DFT results

r2SCAN meta-GGA run on yttrium monosulfide (YS) [Immm, orthorhombic] finished: near-Fermi-level density of states (DOS, window half-width ≈ 0.4 eV) = 0.407 states/eV per atom
DFT (PBEsol) run on In6P5As [C222], Zn substituting for In (next to 1 As and 3 P), 1 in 12 (remark: doubtful: it includes the strain energy of another functional's geometry) finished: substitution energy = 0.59 eV
DFT (PBEsol) run on CdAl2 [Immm, orthorhombic], (100) surface, 7.2 Å film finished: workfunction = 4.04 eV
DFT-LDA run on B4AsPSb2 [P-42m] finished: theoretical electronic band gap = 0.73 eV
DFT (PBE) run on ZrRuP [Pnma], As substituting for P, 25% As finished: near-Fermi-level density of states (DOS, window half-width ≈ 0.4 eV) = 0.560 states/eV per atom
r2SCAN meta-GGA run on Al2Cu, slab model of the (101) surface, about 10 Å thick, with Ir for the outermost Cu finished: workfunction = 4.65 eV
DFT (PBEsol) run on Ge3SnSi2N8 [C2, monoclinic] finished: average distance from Si to its 4 nearest neighbors = 1.746 Å, average distance from Sn to its 4 nearest neighbors = 2.001 Å
PET-OMAD-S (machine-learned potential) run on wurtzite lithium bromide, sodium replacing lithium, 1 in 18 finished: substitution energy = 0.21 eV
HSEsol run on Ge4SeS3, sheet finished: theoretical electronic band gap = 1.66 eV
SevenNet-l3i5 (machine-learned potential) run on B4P3N [P6_3mc, hexagonal] finished: Voigt–Reuss–Hill shear modulus = 123.6 GPa, Hill-averaged Young's modulus = 299.9 GPa, stiffness matrix element C11 = 324.8 GPa, stiffness matrix element C12 = 104.8 GPa, stiffness matrix element C13 = 60.60 GPa, stiffness matrix element C33 = 479.7 GPa
HSE06 hybrid DFT run on zinc-blende AlP [F-43m], (110) surface, 5.8 Å film finished: CBM depth below vacuum = 5.06 eV
DFT (PBEsol) run on CuSe2 [Pnnm], (010) surface, 12.2 Å film finished: near-Fermi-level density of states (DOS, window half-width ≈ 0.2 eV) = 0.532 states/eV per atom
r2SCAN meta-GGA run on SnSi4C2Ge3 [Cm, monoclinic] finished: near-Fermi-level density of states (DOS, window half-width ≈ 0.4 eV) = 0.046 states/eV per atom
DFT-LDA run on Cd2SSe [Pmn2_1, orthorhombic], (100) surface, 6.2 Å film finished: E_vac − E_VBM = 6.11 eV
PET-MAD-S 1.6+D3(BJ) (machine-learned potential) run on β-NaS [P63/mmc], (11-20) surface, 6.7 Å film finished: surface formation energy = 0.63 J/m²
HSE06@PBE run on Ga3Te2Se [C2/m, monoclinic], freestanding sheet, 2 layers finished: theoretical lowest direct band-gap energy E_dir = 1.902 eV; vs expt.: Ga3Te2Se (alloy, C2/m): band gap 1.78 eV (nanostructure, room-temperature photoluminescence)
rev-vdW-DF2 run on Ga2TeSe [R3m, rhombohedral], phosphorus replacing selenium, under -1.2% of biaxial strain in the (0001) plane (on the ordered crystal's own axes), 1 in 7 finished: a = 3.913 Å, lattice parameter c = 24.21 Å, average of the 3 shortest interatomic distances from the doping site = 2.375 Å, relative change in mean atomic volume = -2.426 %
WC run on RhCo [P-6m2, hexagonal] finished: near-Fermi-level density of states (DOS, window half-width ≈ 0.4 eV) = 1.213 states/eV per atom, spin polarization P close to the Fermi level = -7.60 %, highest spin moment of any atom = 1.837 μ_B
DFT (PBE) run on AlGa2Sb3 [Imm2] finished: volume per atom = 30.1 A^3/atom
DFT (PBEsol) run on LaPtGe [I4_1md, tetragonal], (110) surface, 6.1 Å film finished: near-Fermi-level density of states (DOS, window half-width ≈ 0.2 eV) = 0.719 states/eV per atom
BLYP+D3(BJ) run on ilmenite-type MgSnO3 [R-3], (0001) surface, 4.8 Å film finished: E_vac − E_VBM = 5.21 eV
DFT (PBEsol) run on Cd2AsI [R3m, rhombohedral], (11-20) surface, 9.0 Å film finished: E_vac − E_VBM = 5.19 eV
DFT (PBEsol) run on ZrHfSi2 [P21/m] finished: near-Fermi-level density of states (DOS, window half-width ≈ 0.2 eV) = 0.239 states/eV per atom
PBE+D3 run on 4H-silicon carbide, neutral antisite carbon on the silicon sublattice (site 1 of 2), 32-atom cell finished: theoretical width of the largest electronic gap close to EF = 2.017 eV, theoretical energy of the lowest unoccupied state relative to the highest occupied state = 2.017 eV; vs expt.: undoped SiC (4H, P63mc): band gap 3.26 eV (300 K)
PET-OMat-S (machine-learned potential) run on YAg2Au2In [Imm2] finished: volume per atom = 20.6 A^3/atom
DFT (PBE) run on RuNiSi4 [C2/m, monoclinic], (100) surface, 18.8 Å film finished: near-Fermi-level density of states (DOS, window half-width ≈ 0.2 eV) = 0.344 states/eV per atom
r2SCAN meta-GGA run on hR3-calcium disilicide, germanium replacing silicon, under -1.2% of biaxial strain in the (0001) plane, 1 in 32 finished: substitution energy = -0.11 eV
DFT (PBEsol) run on normal spinel zinc orthostannate finished: E_f = -1.50 eV per atom
r²SCAN+D4 run on P2SeS2 [Cm, monoclinic] (remark: doubtful: the cell and its end members may not have kept one structure) finished: mixing enthalpy with respect to C2/m P2Se3 and C2/m P2S3 = 13.97 meV/atom
DFT-LDA run on MgMn6Sn5Ge [P6mm] finished: magnetic moment = 1.11 Bohr magnetons per atom
r2SCAN meta-GGA run on SrAg2, (110) film, about 8 Å thick, with Li for the outermost Ag finished: workfunction = 2.68 eV
optB86b-vdW run on TaGa2Al, slab model of the (100) surface, about 8 Å thick, with In for the outermost Al finished: workfunction = 4.55 eV